double perovskite Ca2NiOsO6: theory against experiment

### Net moment
| source | value | notes |
|---|---|---|
| PBE+U | 0 μB/atom | calculated |
| r2SCAN | 0 μB/atom | calculated |
| r2SCANh | 0 μB/atom | calculated |
| r2SCAN+U | 0 μB/atom | calculated |
| PBE | 0 μB/atom | calculated |
| lab | 0.048 μB | saturation moment per atom, powder, 5 K, SQUID hysteresis loop to 5 T |

### Band gap
| source | value | notes |
|---|---|---|
| HSE06 | 0.97 eV | calculated |
| r2SCAN+U | 0.00 eV | calculated |
| r2SCAN | 0.00 eV | calculated |
| PBE | 0.00 eV | calculated |
| r2SCANh | 0.74 eV | calculated |
| lab | 0.33 eV | polycrystal, transport gap from activated four-probe dc conductivity |